TaReTe4 [Pmma] by LDA => calculated VBM–CBM gap 0.37 eV
Ba₂CdSeO₆ [Fm3̄m, cubic] by GW (G0W0@r²SCAN) => calculated VBM–CBM gap 1.64 eV
1T'-TaTe2 [C2/m], +3% biaxial strain in the (100) plane, other dimensions held by r²SCAN+D3(BJ) => calculated VBM–CBM gap 0.00 eV [observed: unstrained TaTe2 (C2/m): band gap = 0 eV (metallic, no gap)]
V2Pd2GeSi [Pmc21] by HSEsol => calculated VBM–CBM gap 0.00 eV